We ran r2SCAN meta-GGA on WReS4 [P-6m2] and found that its electronic density of states near the Fermi level (within about 0.2 eV) is 0.558 states/eV per atom.
When W2MoSi6 [C222] (-1.2% biaxial strain in the (100) plane) is calculated with PET-OMat-S (machine-learned potential), the strain energy per atom is 5.501 meV atom⁻¹ and the average in-plane normal stress (+ tensile, − compressive) is -5.630 GPa.
We ran DFT (PBEsol) on LaBi3O8 [Cm] (+4.5% biaxial strain in the (100) plane) and found that its hole effective mass (harmonic mean over directions) is 2.586 m_0, its strain energy per atom is 31.59 meV atom⁻¹ and its average in-plane normal stress (+ tensile, − compressive) is 6.893 GPa.
When Sr2RuSnO6 [I4/m] is calculated with DFT (PBEsol), the cell volume per atom is 12.7 Å3/atom.
When orthorhombic PtSi [Pnma] (-3.6% biaxial strain in the (001) plane) is calculated with r2SCAN meta-GGA (remark: doubtful: the k-mesh, or the interpolation on it, may be too coarse), the electronic density of states near the Fermi level (within about 0.2 eV) is 0.227 states/eV per atom.
When ordered Zr0.25Ti0.75Si2 [C222] is calculated with WC, the electronic density of states near the Fermi level (within about 0.4 eV) is 0.344 states/eV per atom.
When SrCd2CO [P3m1] is calculated with DFT (PBEsol), the cell volume per atom is 17.4 Å3/atom.
We ran PET-MAD-S 1.6+D3(BJ) (machine-learned potential) on demicheleite-(I) (bismuth sulfoiodide) and found that its cell volume per atom is 31.0 Å3/atom. In experiments on it, the volume is 29.62 Å³/atom (diffraction).